Computed values

rutile-type RuO2, uniaxial strain ε = +0.5% along [110] / DFT-PBEsol / unit-cell parameter a: 4.478 angstrom / lattice constant c: 3.086 angstrom / density: 7.142 g/cm³ / average distance from each atom to its closest neighbor: 1.937 angstrom / minimum first-shell coordination distance d_min of O: 1.933 angstrom / distance from oxygen to the furthest atom in its first coordination sphere: 1.975 angstrom [experiment: unstrained RuO2 (tetragonal, P42/mnm): a = 4.51, c = 3.11 Å, density = 6970 kg/m³ (298 K)]
full-Heusler HfNi2Sn [Fm-3m] / DFT-r2SCAN / unit-cell parameter a: 6.222 angstrom / density: 11.43 g/cm³ / average distance from each atom to its closest neighbor: 2.694 angstrom [experiment: a = 6.24 Å (diffraction), density = 11.35 g/cm³ (AlCu2Mn type, powder, X-ray density)]
Heusler TiCu2Al, under an applied pressure of 4 GPa / DFT-PBEsol / unit-cell parameter a: 5.910 angstrom / density: 6.499 g/cm³ / average distance from each atom to its closest neighbor: 2.559 angstrom / minimum first-shell coordination distance d_min of Cu: 2.559 angstrom / distance from copper to the furthest atom in its first coordination sphere: 2.559 angstrom / relative volume change: -2.515 % [experiment: TiCu2Al (Fm-3m) at ambient pressure: a = 6.024 Å (diffraction)]
ZrTaC2 [P4/mmm] / DFT-PBEsol / unit-cell parameter a: 3.221 angstrom / lattice constant c: 4.530 angstrom / density: 10.47 g/cm³ / average distance from each atom to its closest neighbor: 2.265 angstrom
rock-salt LaTe / DFT-PBEsol / unit-cell parameter a: 6.391 angstrom / density: 6.782 g/cm³ / average distance from each atom to its closest neighbor: 3.195 angstrom [experiment: a = 6.429 Å (NaCl type), density = 6.68 g/cm³ (cubic, theoretical density)]
orthorhombic SiS2, (100)-plane biaxial strain: -2.4% / PBE+D3(BJ) / unit-cell parameter a: 5.468 angstrom / b lattice parameter: 9.294 angstrom / lattice constant c: 5.390 angstrom / density: 2.236 g/cm³ / average distance from each atom to its closest neighbor: 2.132 angstrom / minimum first-shell coordination distance d_min of S: 2.132 angstrom [experiment: SiS2 (Ibam): a = 5.564 Å (structure determination, on the paper's own axes); unstrained SiS2 (Ibam): density = 2020 kg/m³ (298 K)]
TaV2 Laves phase [Fd-3m, No. 227], under an applied pressure of 2 GPa / DFT-PBEsol / unit-cell parameter a: 7.029 angstrom / density: 10.82 g/cm³ / average distance from each atom to its closest neighbor: 2.628 angstrom / minimum first-shell coordination distance d_min of Ta: 2.914 angstrom / distance from tantalum to the furthest atom in its first coordination sphere: 3.044 angstrom / relative volume change: -0.924 % [experiment: TaV2 (MgCu2 type, Fd-3m) at ambient pressure: a = 7.16 Å (neutron diffraction)]
2H-CuGaO2 [P63/mmc, No. 194] / DFT-PBEsol / unit-cell parameter a: 2.974 angstrom / lattice constant c: 11.43 angstrom / density: 6.270 g/cm³ / average distance from each atom to its closest neighbor: 1.882 angstrom [experiment: CuGaO2 (R-3m): density = 6.034 g/cm³ (X-ray)]
anatase (TiO2) / DFT-PBEsol / unit-cell parameter a: 3.773 angstrom / lattice constant c: 9.563 angstrom / density: 3.896 g/cm³ / average distance from each atom to its closest neighbor: 1.930 angstrom / mean separation ⟨d⟩ between titanium and its 6 closest neighbors: 1.948 angstrom [experiment: a = 3.8 Å (anatase, XRD), density = 3.9 g/cm³ (anatase, theoretical density)]
rock-salt ScAs, under an applied pressure of 15 GPa / DFT-PBEsol / unit-cell parameter a: 5.193 angstrom / density: 5.684 g/cm³ / average distance from each atom to its closest neighbor: 2.597 angstrom / minimum first-shell coordination distance d_min of As: 2.597 angstrom / distance from arsenic to the furthest atom in its first coordination sphere: 2.597 angstrom / relative volume change: -11.87 % [experiment: ScAs (NaCl type, Fm-3m) at ambient pressure: a = 5.46 Å]
L11 PtCu [R-3m], +3% biaxial strain in the (0001) plane / DFT-PBEsol / unit-cell parameter a: 2.786 angstrom / lattice constant c: 12.38 angstrom / density: 15.48 g/cm³ / average distance from each atom to its closest neighbor: 2.617 angstrom / minimum first-shell coordination distance d_min of Cu: 2.617 angstrom / distance from copper to the furthest atom in its first coordination sphere: 2.786 angstrom [experiment: unstrained PtCu (hongshiite, R-3m): density = 15.63 g/cm³; unstrained PtCu (L1_1 (rhombohedral, ordered), R-3m): a = 2.7, c = 12.9 Å]
Ti [P6/mmm] / DFT-PBEsol / unit-cell parameter a: 4.507 angstrom / lattice constant c: 2.796 angstrom / density: 4.850 g/cm³ / average distance from each atom to its closest neighbor: 2.666 angstrom / minimum first-shell coordination distance d_min of Ti: 2.602 angstrom / distance from titanium to the furthest atom in its first coordination sphere: 2.954 angstrom [experiment: a = 4.63, c = 2.81 Å (ω); Ti (P63/mmc): density = 4.5 g/cm³ (wire)]